Within HSE06, LiTaSe3 (R3c) is found to have a volume per atom of 21.9 Å³ per atom. tetragonal Ag5Cu3 (I4mm) (-1% [100] uniaxial strain) was studied in EAM (force field), where its volume per atom equals 15.1 Å³ per atom. Cd3HgTe4 (Fmm2) (+1.5% uniaxial strain along [110]) was studied in PBEsol (remark: doubtful: it relaxed to a cell whose proportions differ from the given one's by over 8%), where its volume per atom equals 34.5 Å³ per atom. Within r2SCAN, tetragonal Cu8Ga (I4/mmm) (+1% [001] uniaxial strain) is found to have a volume per atom of 11.8 Å³ per atom. Within r2SCAN+rVV10, 1T-SnSe2 (P-3m1) (+1.5% biaxial strain in the (10-10) plane) is found to have a volume per atom of 27.0 Å³ per atom. In experiments on unstrained SnSe2 (P-3m1), the volume is 25.64 Å³/atom (diffraction). Within PBEsol, orthorhombic La3Pb7 (Cmmm) is found to have a volume per atom of 29.8 Å³ per atom. tetragonal MnFe2Si (P4/mmm) was studied in r2SCAN, where its volume per atom equals 11.8 Å³ per atom. Measurements on MnFe2Si (Fm-3m) find a volume of 10.92 Å³/atom (diffraction). Within PET-MAD-S 1.6 (machine-learned potential), trigonal ordered Si0.5Sn0.5 (P3m1) is found to have a volume per atom of 27.4 Å³ per atom. Within PET-MAD-S 1.6 (machine-learned potential), orthorhombic PbCdSn2Se4 (Imma) is found to have a volume per atom of 26.8 Å³ per atom. trigonal Mg2Hg3ZnS6 (P3m1) (at 1 GPa) was studied in PBEsol, where its volume per atom equals 23.1 Å³ per atom. Within HSE06, tetragonal ordered PbCd0.5Hg0.5Se2 (I-42m) is found to have a volume per atom of 34.5 Å³ per atom. Cu2CdSnTe4 (I-42m) (-1.5% uniaxial strain along [100]) was studied in MACE-MPA-0 (machine-learned potential), where its volume per atom equals 31.1 Å³ per atom. trigonal CaYLi2In2 (P-3m1) was studied in HSE06, where its volume per atom equals 25.5 Å³ per atom. Within r2SCAN+D4, orthorhombic Al4NAs3 (Amm2) is found to have a volume per atom of 19.0 Å³ per atom. Within r2SCAN, trigonal Co7CuNi2 (P3m1) is found to have a volume per atom of 10.7 Å³ per atom. rhombohedral ordered IrAsTe0.25S0.75 (R3) was studied in MS-B86bl, where its volume per atom equals 17.2 Å³ per atom. Within r2SCAN, trigonal Pb3P2Se6 (P-3) is found to have a volume per atom of 28.9 Å³ per atom. Within HSE06, orthorhombic Ga6AlPSb6 (Imm2) ((001)-plane biaxial strain: -2%) is found to have a volume per atom of 26.9 Å³ per atom. Co6NiTa2V2 (P3m1) was studied in PBEsol, where its volume per atom equals 12.1 Å³ per atom. rhombohedral MgTiF6 (R-3) was studied in HISS, where its volume per atom equals 14.1 Å³ per atom. hexagonal Mo2ZnN (P63/mmc) was studied in LDA, where its volume per atom equals 12.1 Å³ per atom. Within r2SCAN, tetragonal LiHg2InSe2S2 (P-4) ((001)-plane biaxial strain: -1%) is found to have a volume per atom of 25.8 Å³ per atom. trigonal BaMoBiO6 (P312) was studied in PET-OMat-S (machine-learned potential), where its volume per atom equals 17.4 Å³ per atom. Within PBEsol, cubic CsVI6 (F-43m) is found to have a volume per atom of 40.8 Å³ per atom. Within r2SCAN, monoclinic ordered Sr1.5Ca1.5Pb5 (C2) is found to have a volume per atom of 32.1 Å³ per atom. Within PBEsol, tetragonal Li5HCl4 (I4/mmm) is found to have a volume per atom of 15.1 Å³ per atom. KClF6 (R-3m) was studied in BLYP+D3, where its volume per atom equals 14.8 Å³ per atom. Within HSE06, triclinic ZnInGaSe3Te (P1) (-1.2% [100] uniaxial strain) is found to have a volume per atom of 27.8 Å³ per atom. Within r2SCAN+D3(BJ), rhombohedral CdAl2O4 (R3m) is found to have a volume per atom of 10.5 Å³ per atom. K2AlGaS4 (C2) was studied in LDA, where its volume per atom equals 27.7 Å³ per atom. TiVS4 (P-3m1) was studied in r2SCAN+D3(BJ)-ATM, where its volume per atom equals 18.4 Å³ per atom. Within PBEsol, orthorhombic PbNb6O16 (Amm2) is found to have a volume per atom of 12.9 Å³ per atom.